Computed values

Ca2Ag5AuGa4 [Immm, No. 71] by r²SCAN+SOC => V/N 19.4 Å³/atom
ordered Ga0.5Al0.5Se0.5S0.5 [P3m1, No. 156] by r²SCAN+D3(BJ) => V/N 23.1 Å³/atom
AgCu2Al [I-4m2, No. 119] by PET-OMat-S (machine-learned potential) => V/N 14.0 Å³/atom
Li2RhO2F [P-3m1, No. 164] by PET-OMat-S (machine-learned potential) => V/N 9.4 Å³/atom
scheelite-type scandium orthovanadate by WC => V/N 10.3 Å³/atom; vs observed: ScVO4 (I41/amd): volume = 11.79 Å³/atom (296 K, diffraction)
TiMo7 [P4/mmm, No. 123] by r²SCAN => V/N 15.6 Å³/atom
C54 RuAl2, -1% (001) biaxial strain by GGA-PBEsol => V/N 13.6 Å³/atom
AgScSe2 [I-42d, No. 122] by HSE => V/N 28.0 Å³/atom
Pb2CdS2Se [P-3m1, No. 164] by r²SCAN => V/N 25.3 Å³/atom
lithium gallium ditelluride (LiGaTe2) [R-3m, No. 166] by PET-MAD-S 1.6 (machine-learned potential) => V/N 24.6 Å³/atom
Na2ZrF6 [P-31m] by PET-MAD-S 1.6 (machine-learned potential) => V/N 13.8 Å³/atom; vs observed: Na2ZrF6 (P21/c): volume = 13.34 Å³/atom (diffraction)
ordered LaOCl0.5I0.5 [P4mm, No. 99] by r²SCAN => V/N 23.3 Å³/atom